Computed values

At the r2SCAN+D3(BJ)+SOC level, LaH2I (space group P-3m1) shows a mean atomic volume of 21 Å^3/atom. At the PBEsol level, trigonal PtAu₂ (space group #164) shows a mean atomic volume of 16 Å^3/atom. According to PET-OMat-S (machine-learned potential), monoclinic Tl₂ZrBr₆ (space group #12) has a mean atomic volume of 37 Å^3/atom. At the PBEsol level, orthorhombic PdPt₃Ge₂ (space group #26) shows a mean atomic volume of 15 Å^3/atom. At the PBEsol level, hexagonal TiN (space group #189) shows a mean atomic volume of 10 Å^3/atom. Experiment gives TiN (Fm-3m) a volume of 9.51 Å³/atom (diffraction). At the HSE06 level, hexagonal NbAg₂ (space group #191) shows a mean atomic volume of 17 Å^3/atom. At the r2SCAN level, tetragonal BaAgGa₃ (space group #107) shows a mean atomic volume of 23 Å^3/atom. At the rVV10 level, monoclinic Zn₈Te₃Se₅ (space group #8) shows a mean atomic volume of 26 Å^3/atom. According to r2SCAN, monoclinic ZnCd₃Hg₂O₆ (space group #8) has a mean atomic volume of 14 Å^3/atom. At the PET-OMat-S (machine-learned potential) level, Hf2Fe2IrRhAlIn (space group I212121) shows a mean atomic volume of 15 Å^3/atom. According to r2SCAN, hexagonal Zr₃Ta₃SiGe₂ (space group #174) has a mean atomic volume of 18 Å^3/atom. According to PBEsol+D3(BJ), cubic Sr₄Te₃S (space group #221) has a mean atomic volume of 33 Å^3/atom. At the PET-OMat-S (machine-learned potential) level, Sc2RuNi (space group Fm-3m) shows a mean atomic volume of 16 Å^3/atom. According to PBEsol, orthorhombic Al₄PAsSb₂ (space group #38) has a mean atomic volume of 25 Å^3/atom. At the PET-OMat-S (machine-learned potential) level, V2NiRu7Si6 (space group Fmm2) shows a mean atomic volume of 13 Å^3/atom. According to PBEsol, NaBeP (space group P4/nmm) has a mean atomic volume of 16 Å^3/atom. At the PBEsol level, monoclinic In₂AlSb₃ (space group #8) shows a mean atomic volume of 25 Å^3/atom. According to PBEsol, orthorhombic Mg₂La₂BiSbO (space group #63) has a mean atomic volume of 23 Å^3/atom. At the HSE06 level, monoclinic MgCdHgTe₃ (space group #8) shows a mean atomic volume of 35 Å^3/atom. At the HSE06 level, tetragonal Ti₆O₂N (space group #136) shows a mean atomic volume of 12 Å^3/atom. At the PBEsol level, TiRuCoGe (space group F-43m) shows a mean atomic volume of 13 Å^3/atom. At the EAM (force field) level, rhombohedral Fe₂Co₃ (space group #166) shows a mean atomic volume of 11 Å^3/atom. At the HSE06 level, trigonal Pb₅CdS₆ (space group #164) shows a mean atomic volume of 25 Å^3/atom. At the r2SCAN level, monoclinic BaCu₂Ge (space group #12) shows a mean atomic volume of 22 Å^3/atom.